| formula | space group | experiment | theory | cell volume per atom [Å³ per atom] |
|---|---|---|---|---|
| TiNb | P4/nmm, tetragonal | - | DFT-r2SCAN | 17.6 |
| ordered CaPdAs<sub>0.5</sub>P<sub>0.5</sub> | Cm, monoclinic | - | PET-OMat-S (machine-learned potential) | 21.2 |
| Cs2IrOCl5 | Cmcm | - | DFT-PBEsol | 27.7 |
| SrYAgSSe2 | Cmcm | - | r2SCAN+rVV10 | 24.2 |
| LaAuO | P4/nmm, tetragonal | - | MACE-MPA-0+D3(BJ) (machine-learned potential) | 19.9 |
| Mg<sub>4</sub>SnS<sub>3</sub>Te<sub>2</sub> | Cm, monoclinic | - | DFT-PBEsol | 21.8 |
| HfZr<sub>2</sub>Ni<sub>4</sub>Ge<sub>2</sub>Si<sub>2</sub> | Immm, orthorhombic | - | DFT-r2SCAN | 14.4 |
| Y<sub>4</sub>NiRu<sub>3</sub>Ga | Cm, monoclinic | - | DFT-r2SCAN | 20.3 |
| Sc<sub>4</sub>ZrTaCo<sub>6</sub> | I4/mmm, tetragonal | - | optPBE-vdW | 15.5 |
| Ag2AlGaCl2Br6 | P1 | - | PET-OMat-S (machine-learned potential) | 35.8 |
| Ir<sub>4</sub>Zn<sub>5</sub> | I4/mmm, tetragonal | - | DFT-r2SCAN | 13.8 |
| Hg<sub>3</sub>InGa<sub>2</sub>Te<sub>3</sub>I<sub>3</sub> | P31m, trigonal | - | HSE06+D3(BJ) | 32.7 |
| CsKS | Pnma, orthorhombic | - | DFT-PBEsol | 33.8 |
| Hf3O | P6322 | - | DFT-r2SCAN | 17.0 |
| ordered In<sub>0.6</sub>Ga<sub>0.4</sub>P | I-4m2, tetragonal | - | DFT-r2SCAN | 23.4 |
| HfCuGe2 | P4/nmm | - | DFT-r2SCAN | 16.1 |
| Hf<sub>4</sub>B<sub>3</sub>C | Pm-3m, cubic | - | MACE-MPA-0 (machine-learned potential) | 13.9 |
| Nb<sub>2</sub>Ru<sub>3</sub>Al | P4/mmm, tetragonal | - | r2SCAN+SOC | 15.0 |
| Ti<sub>2</sub>WAl | P4/mmm, tetragonal | - | DFT-r2SCAN | 16.1 |
| Sr3LaPd4As4 | C2/m | - | DFT-HSE06 | 23.3 |
| TaPt3Ni | C2/c | - | r2SCAN+rVV10 | 14.6 |
| YLu<sub>2</sub>AlN | P4/mmm, tetragonal | - | DFT-PBEsol | 19.8 |
| V<sub>4</sub>SiSb<sub>2</sub> | I4/mcm, tetragonal | - | MACE-MPA-0 (machine-learned potential) | 16.2 |
| Rb<sub>2</sub>Hg<sub>4</sub>ScAlTe<sub>8</sub> | P222, orthorhombic | - | vdW-DF2 | 42.5 |
| Pt6Zn2PbSb3 | Pm | - | DFT-HSE06 | 19.5 |
| Zr<sub>3</sub>MnIn<sub>6</sub> | Pm, monoclinic | - | DFT-r2SCAN | 21.6 |
| HfZr3O8 | I-42m | - | LAK | 11.6 |
| β-magnesium pyrophosphate | - | volume = 10.69 Å³/atom (diffraction) | SevenNet-0+D3(BJ) (machine-learned potential) | 10.7 |
| Na<sub>3</sub>Sr<sub>3</sub>Sb<sub>2</sub>Bi | P-62m, hexagonal | - | r2SCAN+D4 | 32.1 |
| Cu4Cd2TiSnSe4Te4 | Amm2 | - | DFT-PBEsol | 26.0 |
| K<sub>2</sub>MgZrS<sub>4</sub> | P2/m, monoclinic | - | DFT-r2SCAN | 23.1 |
| ordered Ge<sub>1.5</sub>Sn<sub>1.5</sub>Pb | C2, monoclinic | - | DFT-PBEsol | 31.4 |